Calculated properties

compound & space group & system & method & remark & result & experiment \\
\hline
AuAsSe & P21/m & - & PBEsol & - & electronic DOS in a window of about ±0.2 eV centered on the Fermi energy 0.367 states/eV per atom & - \\
Fe$_5$Ir$_4$ & I4/mmm & - & LDA & not the ground state & electronic DOS in a window of about ±0.2 eV centered on the Fermi energy 1.403 states/eV per atom; DOS spin polarization near E$_F$ -0.25 %; highest spin magnetic moment among all atomic sites 1.604 μ_B & - \\
RhPt$_2$AlGa & Cmmm & - & SG4 & - & electronic DOS in a window of about ±0.2 eV centered on the Fermi energy 0.244 states/eV per atom & - \\
MoPt$_2$ & Immm & under 4 GPa pressure & LDA & - & electronic DOS in a window of about ±0.2 eV centered on the Fermi energy 0.597 states/eV per atom; mean carrier speed at the Fermi energy 5.469 10⁵ m/s & - \\
PdZrF$_6$ & R$\bar{3}$ & under 3 GPa pressure & LDA (VWN) & - & electronic DOS in a window of about ±0.2 eV centered on the Fermi energy 1.071 states/eV per atom & - \\
YCrFeCoC & Pmmm & -4.5% biaxial strain in the (001) plane, other dimensions held & HSE06 & - & electronic DOS in a window of about ±0.2 eV centered on the Fermi energy 0.316 states/eV per atom; DOS spin polarization near E$_F$ -67.62 %; highest spin magnetic moment among all atomic sites 1.983 μ_B & - \\
Pt$_6$Cu$_2$Zn & Fmmm & same cell size and shape as Au$_6$Cu$_2$Zn & HSE06 & doubtful: it relaxed to a cell whose proportions differ from the given one's by over 8% & electronic DOS in a window of about ±0.2 eV centered on the Fermi energy 0.506 states/eV per atom & - \\
Co$_4$N & Pm$\bar{3}$m & under 8 GPa pressure & PBEsol & - & electronic DOS in a window of about ±0.2 eV centered on the Fermi energy 1.329 states/eV per atom; DOS spin polarization near E$_F$ -76.58 %; highest spin magnetic moment among all atomic sites 1.883 μ_B & Co4N (Pm-3m): ordered moment = 1.43 μB (film, for Co, 300 K, XMCD) \\
VCo2Sn & Fm-3m & - & HSE12s & doubtful: the cell isn't fully relaxed & electronic DOS in a window of about ±0.2 eV centered on the Fermi energy 0.234 states/eV per atom; DOS spin polarization near E$_F$ -4.11 %; G$_H$ 66.92 GPa; modulus of elasticity (Hill average) 167.3 GPa; C$_{11}$ 221.7 GPa; C$_{12}$ 60.87 GPa & - \\
Nb$_8$Mn & I4/mmm & - & rMS-RPBEl & - & electronic DOS in a window of about ±0.2 eV centered on the Fermi energy 1.167 states/eV per atom & - \\
Fe$_7$Sn & I4/mmm & - & TPSS & - & electronic DOS in a window of about ±0.2 eV centered on the Fermi energy 0.729 states/eV per atom; DOS spin polarization near E$_F$ -43.26 %; highest spin magnetic moment among all atomic sites 2.506 μ_B & - \\
Hf3Pb & Cmcm & - & HSE12s & - & electronic DOS in a window of about ±0.2 eV centered on the Fermi energy 0.642 states/eV per atom & - \\
FeTlAl & I4mm & - & LDA & - & electronic DOS in a window of about ±0.2 eV centered on the Fermi energy 0.722 states/eV per atom; mean carrier speed at the Fermi energy 1.952 10⁵ m/s; highest spin magnetic moment among all atomic sites 0.000 μ_B & - \\
SrPbBi2 & P4/mmm & - & r2SCAN & - & electronic DOS in a window of about ±0.2 eV centered on the Fermi energy 0.530 states/eV per atom; mean carrier speed at the Fermi energy 7.376 10⁵ m/s & - \\
Ni$_6$Zn$_2$N & P4/mmm & - & r2SCAN-L & - & electronic DOS in a window of about ±0.2 eV centered on the Fermi energy 0.753 states/eV per atom & - \\
Zn3As2 & P-3m1 & - & WC & - & electronic DOS in a window of about ±0.2 eV centered on the Fermi energy 0.238 states/eV per atom & - \\
Co$_2$AgCuAl$_6$ & P3m1 & under 6 GPa pressure & r2SCAN & - & electronic DOS in a window of about ±0.2 eV centered on the Fermi energy 0.333 states/eV per atom & - \\
1T-NbSe$_2$ & - & -2.4% uniaxial deformation along [1$\bar{1}$00] & rVV10 & - & electronic DOS in a window of about ±0.2 eV centered on the Fermi energy 0.606 states/eV per atom; mean carrier speed at the Fermi energy 4.533 10⁵ m/s; strain energy 4.533 meV atom⁻¹; longitudinal stress in uniaxial tension (+) or compression (−) -2.817 GPa & - \\
Ti$_2$MoNi & Fm$\bar{3}$m & - & PBEsol & - & electronic DOS in a window of about ±0.2 eV centered on the Fermi energy 0.523 states/eV per atom; mean carrier speed at the Fermi energy 3.392 10⁵ m/s & - \\
SbTeSe3 & P21/m & at 6 GPa & r2SCAN & - & electronic DOS in a window of about ±0.2 eV centered on the Fermi energy 0.149 states/eV per atom & - \\
AgZn5 & Cmmm & - & PBEsol & - & electronic DOS in a window of about ±0.2 eV centered on the Fermi energy 0.288 states/eV per atom; relative energy vs. the P$\bar{6}$2m polymorph 44.33 meV atom⁻¹ & - \\
dhcp Co & - & - & PBEsol & - & electronic DOS in a window of about ±0.2 eV centered on the Fermi energy 0.904 states/eV per atom; mean carrier speed at the Fermi energy 3.237 10⁵ m/s; DOS spin polarization near E$_F$ -65.51 %; highest spin magnetic moment among all atomic sites 1.606 μ_B & Co (phase not stated): ordered moment = 1.71 μB (for Co, spin moment, 3d plus 4s, neutron diffraction) \\
Ni3Ag & Pmm2 & - & HSE06 & - & electronic DOS in a window of about ±0.2 eV centered on the Fermi energy 0.396 states/eV per atom; DOS spin polarization near E$_F$ -44.13 %; highest spin magnetic moment among all atomic sites 0.971 μ_B & - \\
TaRuCoNi & Pmmm & - & PBEsol & - & electronic DOS in a window of about ±0.2 eV centered on the Fermi energy 0.893 states/eV per atom; mean carrier speed at the Fermi energy 2.947 10⁵ m/s; DOS spin polarization near E$_F$ 0.32 %; G$_H$ 129.4 GPa; modulus of elasticity (Hill average) 334.1 GPa; highest spin magnetic moment among all atomic sites 0.640 μ_B & - \\